crystal & space group & case & functional & remark & result \\
\hline
Na13Ca2U2P3 & P-3m1 & - & DFT (r2SCAN) & - & volume per atom 35.4 A^3/atom \\
CdGaBO4 & I-4 & - & DFT (r2SCAN) & - & volume per atom 11.5 A^3/atom \\
GdPd4In3 & Im-3m & - & DFT (r2SCAN) & - & calculated bandgap 0.00 eV \\
Zr5GeSb3 & P6_3/mcm & pH: 7 & a Pourbaix diagram (r2SCAN, with tabulated energies of ions and oxides) & - & ΔG_pbx (pH 7, 0 V) 2.45 eV/atom; mole fraction of constituent elements other than O and H leached or evolved as gas at 0 V, pH 7 0.0 %; Pilling–Bedworth ratio for the O-containing solids formed at pH 7 and 0 V 1.1 \\
ordered WTe0.5Se0.5S & Pmn2_1 & - & vdW-DF3-opt2 & - & E_exfol 26.8 meV Å⁻² \\
Rb2Pb2O3 & R32 & - & r2SCAN+rVV10 & - & E_f -1.40 eV/atom \\
ordered MnRh2Se1.5S2.5 & Pm & - & DFT (r2SCAN) & - & largest local moment 4.18 Bohr magnetons; saturation magnetization 0.00 T; lowest energy among non-FM spin configurations, referenced to FM -43 meV per magnetic atom \\
CaYCo2O6 & Imm2 & - & DFT (r2SCAN) & - & E_f -2.26 eV/atom \\
CsLa2I5 & P4/mbm & - & HSE06+D3 & - & calculated smallest direct band-gap energy E_g,dir 0.85 eV; ρ_calc 5.55 g/cm^3; formation energy with respect to competing phases 59 meV atom⁻¹ \\
alpha-titanium(III) chloride & - & - & r2SCAN+rVV10 & - & calculated bandgap 0.52 eV \\
CsBiTe4 & P4/nbm & - & r2SCAN+rVV10 & - & ρ_calc 6.15 g/cm^3; cohesive energy E_c 2.68 eV/atom; DOS at the Fermi level 0.10 per eV per atom \\
BaSrRhH5 & P4/nmm & - & hybrid DFT (HSE06) & - & calculated smallest direct band-gap energy E_g,dir 0.90 eV \\
Hf4CoNi & I422 & no spin & DFT (r2SCAN) & - & calculated bandgap 0.00 eV \\
Ti4MoAl3 & Im-3m & - & DFT-PBE & - & magnetic moment per atom 0.00 μ_B/atom \\
MnCoSi4 & P4/mmm & - & DFT (r2SCAN) & - & B_0 192 GPa \\
Hg3CrO6 & P-1 & no spin & r2SCAN+rVV10 & - & shear modulus of elasticity 17.5 GPa; modulus of elasticity 47.4 GPa \\
ThNTe2 & Cmcm & - & rev-vdW-DF2 & - & volume per atom 26.2 A^3/atom \\
Ni4O5 & Cmcm & - & DFT (r2SCAN) & - & E_f -1.04 eV/atom \\
LiMn2AsO6 & P1 & element: Li & r2SCAN+U & - & mean binding energy of lithium in the compound 4.30 eV/atom; V_avg for 100% Li extraction 4.30 V; volume expansion on Li insertion, relative to the empty host 4.1 %; energy above the convex hull of competing phases for the host emptied of all lithium 107 meV atom⁻¹; average voltage for full Li extraction 4.30 V \\
BiGaO3 & Pc & - & HSE06+D3 & - & calculated bandgap 3.58 eV \\
NiCu4Al8 & R-3m & - & DFT (r2SCAN) & - & ρ_calc 4.61 g/cm^3; formation energy with respect to competing phases 14 meV atom⁻¹; cohesive energy E_c 4.06 eV/atom; DOS at the Fermi level 0.19 per eV per atom \\
CsFe2(PO4)2 & Pmc2_1 & - & DFT (r2SCAN) & the magnetic order is undecided & largest local moment 3.55 Bohr magnetons; saturation magnetization 0.00 T; absolute value of the spin polarization at E_F 6 %; lowest energy among non-FM spin configurations, referenced to FM -15 meV per magnetic atom \\
Y2CdSeS3 & R-3m & - & hybrid DFT (HSE06) & - & calculated smallest direct band-gap energy E_g,dir 1.83 eV \\
Fe2O2F & C2/c & - & DFT (r2SCAN) & - & volume per atom 10.8 A^3/atom \\